Simulation summary

As$_{4}$SeS$_{2}$ (R$\bar{3}$m, No. 166) was studied in r2SCAN+SOC (remark: doubtful: it includes the strain energy of another functional's geometry), where its formation energy equals 0.0 eV per atom. Within DFT-PBEsol, FeCoPd4Ni10 (C2/m) is found to have a volume of 12 Å³ per atom. Within SCAN, Sn3SeS3Te2 (P3m1) is found to have a density of states within about 0.2 eV of the Fermi level of 0.232 states/eV per atom. Within PBEsol+DMFT, Ni$_{5}$Mn$_{3}$ (I4/mmm, No. 139) is found to have a largest lasting moment of a d shell in the paramagnet of 3.565 μB and a largest instantaneous moment of a d shell of 3.712 μB. PdNiCuSn (Pmmm, No. 47) (+1.2% shear strain between [001] and [010]) was studied in DFT-r2SCAN, where its lowest optical phonon at the zone centre (negative if imaginary) equals 111.8 cm⁻¹. SrMnBi$_{2}$ (I$\bar{4}$m2, No. 119) (at 1.5 GPa) was studied in DFT-PBEsol (remark: doubtful: the gap is so narrow that the bands may be crossed or inverted), where its calculated band gap equals 0.0 eV. Within rVV10, C$_{16}$H$_{10}$HgN$_{4}$O$_{2}$ (P$\bar{1}$, No. 2) (at 1.5 GPa) is found to have a hole mass (harmonic mean over directions) of 1.391 m_e. Within DFT-r2SCAN, 4H-zinc sulfide (P6$_{3}$mc, No. 186) (+0.5% biaxial strain in the (11-20) plane) is found to have a volume of 20 Å³ per atom. When unstrained ZnS (4-layer polytype, P63mc) is measured, the volume is 19.81 Å³/atom (diffraction). Within DFT-r2SCAN, MnFe$_{3}$Ni$_{12}$ (P4/mmm, No. 123) (+1% uniaxial strain along [110], other dimensions held) is found to have a magnetic moment of 1.4 μB per atom. Within DFT-HSE06, K$_{2}$Na$_{2}$PoTe (P4/nmm, No. 129) is found to have a calculated band gap of 2.2 eV. Sr$_{3}$Lu$_{4}$O$_{9}$ (R3, No. 146) was studied in MACE-MPA-0 (machine-learned potential), where its formation energy equals -3.5 eV per atom. Within DFT-HSE06, Ti$_{2}$Co$_{3}$Si (P6$_{3}$/mmc, No. 194) is found to have a bulk modulus of 226 GPa. Within DFT-PBEsol, Ba$_{2}$CrNbO$_{6}$ (Fm$\bar{3}$m, No. 225) (+0.8% uniaxial strain along [111]) (remark: not the ground state) is found to have an electron effective mass of 0.57 electron masses. InSb$_{3}$S$_{2}$Te$_{4}$ (Pm, No. 6) (+2% biaxial strain in the (001) plane) was studied in r2SCAN50, where its calculated smallest direct gap equals 2.459 eV. Within SevenNet-l3i5 (machine-learned potential), BaNiPdP$_{4}$ (I$\bar{4}$m2, No. 119) (remark: without LO-TO splitting) is found to have a highest zone-center phonon of 446 cm⁻¹. Ga$_{2}$Al$_{2}$AsSb$_{3}$ (C2, No. 5) was studied in DFT-PBEsol, where its calculated band gap equals 0.6 eV. Within PBE0-1/3, C4H7BrINTe2 (Cc) (+1% uniaxial strain along [001]) is found to have a calculated smallest direct gap of 4.064 eV. NbF5 (P4/n) (at 6 GPa) was studied in r2SCAN+D3(BJ), where its electron effective mass equals 2.38 electron masses. Within DFT-r2SCAN, Ni$_{2}$In$_{3}$ (P$\bar{3}$m1, No. 164) (-1.2% uniaxial strain along [0001]) is found to have a lattice constant a of 4.392 Å, a lattice constant c of 5.252 Å, a density of 8.740 g/cm³, a mean distance to the nearest neighbour of 2.610 Å, a shortest distance from In to its first shell of neighbours of 2.601 Å and a longest distance from In to its first shell of neighbours of 3.144 Å. In experiments on unstrained Ni2In3 (δ', D5_13, P-3m1), a = 4.387, c = 5.295 Å. CdMnS$_{2}$ (Cm, No. 8) (+0.5% biaxial strain in the (100) plane) was studied in DFT-PBEsol (remark: doubtful), where its hole mass (harmonic mean over directions) equals 0.658 m_e. Ag2ScAlSTe3 (P1) was studied in DFT (LDA), where its calculated smallest direct gap equals 1.539 eV. TaNbRuCo$_{3}$ (R3m, No. 160) (+2.4% biaxial strain in the (11-20) plane) was studied in DFT-PBEsol, where its lattice constant a equals 4.803 Å, its lattice constant c equals 12.26 Å, its density equals 11.47 g/cm³, its mean distance to the nearest neighbour equals 2.498 Å, its shortest distance from Nb to its first shell of neighbours equals 2.763 Å and its longest distance from Nb to its first shell of neighbours equals 3.016 Å. Within rVV10, SiF4 (C2/c) is found to have an electron effective mass of 0.63 electron masses. FeNiSb (P$\bar{6}$2m, No. 189) was studied in DFT-PBEsol (remark: not the ground state), where its density equals 9.001 g/cm³, its mean distance to the nearest neighbour equals 2.504 Å, its lattice constant a equals 6.223 Å, its lattice constant c equals 3.900 Å and its mean distance from the Sb site to its 9 nearest neighbours equals 2.574 Å. Within DFT-r2SCAN, ZrTaTi$_{2}$V$_{2}$Ru$_{2}$ (P$\bar{4}$m2, No. 115) is found to have a formation energy of -0.4 eV per atom. Within PET-OMat-S (machine-learned potential), HgScAu (P-62m) is found to have an elastic constant C44 of 41.12 GPa, a Poisson's ratio (Hill average) of 0.344, a longitudinal speed of sound in a polycrystal of 3.386 km/s, a transverse speed of sound in a polycrystal of 1.650 km/s and an elastic Debye temperature of 201.5 K. NaSO$_{4}$ (P$\bar{1}$, No. 2) was studied in MVS, where its calculated smallest direct gap equals 4.942 eV. Ga$_{6}$AlN$_{2}$As$_{5}$ (Cm, No. 8) was studied in DFT-r2SCAN, where its volume equals 19 Å³ per atom. Ba$_{3}$GaO$_{4}$F (I4/mcm, No. 140) was studied in DFT-PBEsol, where its electron effective mass equals 0.39 electron masses. B11 TiAu (-1.5% biaxial strain in the (110) plane) was studied in DFT-r2SCAN, where its strain normal to the (110) plane equals 0.989 %. Within SevenNet-l3i5 (machine-learned potential), Pb4BiSbBr2 (P2/m) is found to have a volume of 35 Å³ per atom. Within rev-vdW-DF2, ordered GaTe$_{0.375}$Se$_{0.625}$ (P3m1, No. 156) (+4.5% biaxial strain in the (0001) plane) is found to have an energy relative to the unstrained cell of 27.60 meV/atom and a mean in-plane stress, positive in tension of 3.449 GPa.